DFT results

- ordered Si$_{2.5}$Ge$_{0.5}$N$_{4}$ (Pm, monoclinic): PET-OMAD-S (machine-learned potential) formation energy -1.1 eV per atom
- AlTlPAs (Pmm2, orthorhombic): PBEsol (remark: without LO-TO splitting) highest zone-center phonon 401 cm⁻¹
- AlGa$_{2}$In$_{3}$Sb$_{6}$ (P3m1, trigonal): LDA (remark: doubtful: it includes the strain energy of another functional's geometry) formation energy -0.1 eV per atom
- Hf$_{2}$LaNaO$_{6}$ (Amm2, orthorhombic): r²SCAN (remark: doubtful: it includes the strain energy of another functional's geometry) formation energy -3.6 eV per atom
- Nb$_{2}$TaP$_{3}$ (Cm, monoclinic): PET-MAD-S 1.6 (machine-learned potential) lowest optical phonon at the zone centre (negative if imaginary) 135.2 cm⁻¹
- SnTiS$_{2}$Se$_{2}$ (P3m1, trigonal), on the lattice of ZrSnS2Se2: rev-vdW-DF2 mean distance to the nearest neighbour 2.607 Å, mean distance from the Ti site to its 6 nearest neighbours 2.605 Å
- CoRuV$_{2}$Si$_{2}$ (R$\bar{3}$m, rhombohedral): SevenNet-0 (machine-learned potential) volume 15 Å³ per atom
- InAl$_{2}$Sc$_{3}$N$_{6}$ (P31m, trigonal): r²SCANh calculated smallest direct gap 3.663 eV
- cubic SnSrO$_{3}$ (Pm$\bar{3}$m, cubic), +2% uniaxial strain along [111]: PBE (remark: doubtful) hole mass (harmonic mean over directions) 1.051 m_e
- Co$_{4}$Mn$_{4}$CN (P4/mmm, tetragonal): MACE-MPA-0 (machine-learned potential) volume 11 Å³ per atom
- HgPCl (Cm, monoclinic), on the lattice of HgPBr: PBE+D3(BJ) mean distance to the nearest neighbour 2.269 Å, mean distance from the Cl site to its first shell of neighbours 2.130 Å
- MgZn2 (C2/c): PBEsol volume 16 Å³ per atom; vs measured: MgZn2 (P63/mmc): volume 16.23 Å³/atom (diffraction)
- Pb$_{3}$Si$_{5}$ (Pmm2, orthorhombic): MACE-MPA-0 (machine-learned potential) volume 28 Å³ per atom
- ordered PtGe$_{0.5}$Si$_{0.5}$ (Pmma, orthorhombic), -1% biaxial strain in the (001) plane: PBEsol (remark: doubtful) density of states within about 0.2 eV of the Fermi level 0.162 states/eV per atom, energy relative to the unstrained cell 2.642 meV/atom
- Ge$_{2}$SiN$_{4}$ (P2$_{1}$/m, monoclinic), +2% uniaxial strain along [100]: HSE06@PBE calculated band gap 4.2 eV
- PbZnSnSe4 (I-4), -1% uniaxial strain along [001]: PET-OMAD-S (machine-learned potential) energy relative to the unstrained cell 0.234 meV/atom, uniaxial stress, positive in tension -0.244 GPa